First-principles data

crystal, symmetry, system, theory, remark, highest-frequency Γ mode without LO–TO splitting [cm-1], experimental value
SnHfSi₂O₈, "I4̄m2, tetragonal", -, DFT-r2SCAN, without LO-TO splitting, 1018, -
H₂CdGeO₄, "Pm, monoclinic", -, MACE-MPA-0 (machine-learned potential), without LO-TO splitting, 2795, -
IrTe₂, "P3̄m1, trigonal", "+3% (0001) biaxial strain, out-of-plane dimension fixed", PBE+D3(BJ), without LO-TO splitting, 164, -
MgSiO₃, "C2/m, monoclinic", [010] axis strained uniaxially by +0.75%, rigid-ion Morse (force field), without LO-TO splitting, 922, "unstrained MgSiO3 (R-3): highest zone-centre phonon = 802 cm⁻¹ (powder, 293 K, Raman spectroscopy)"
Sc₂O₃, "R3̄c, rhombohedral", [11̄00] axis strained uniaxially by -2%, DFT-r2SCAN, without LO-TO splitting, 657, "unstrained Sc2O3 (Ia-3): highest zone-centre phonon = 669 cm⁻¹ (powder, Raman)"
In₄CdMgS₈, "F4̄3m, cubic", -, PET-OMAD-S (machine-learned potential), without LO-TO splitting, 354, -
Zn₃SSe₂, "P3m1, trigonal", -, DFT-PBE, without LO-TO splitting, 295, -
Ti₂SiGe, "Pmmm, orthorhombic", -, DFT (LDA), without LO-TO splitting, 376, -
TiCoAgAl, P4mm, -2.4% biaxial strain in the (001) plane, DFT-PBEsol, without LO-TO splitting, 316, -
HgMgSe₂, "P3m1, trigonal", [11̄00] axis strained uniaxially by -1.5%, vdW-DF-cx, without LO-TO splitting, 271, -
GeSi2, Imm2, -, GFN1-xTB (tight binding), without LO-TO splitting, 434, -
Ge₃Si, "P6₃mc, hexagonal", sheared by +4.5% between the [0001] and [11̄00] axes, Tersoff (force field), without LO-TO splitting, 436, -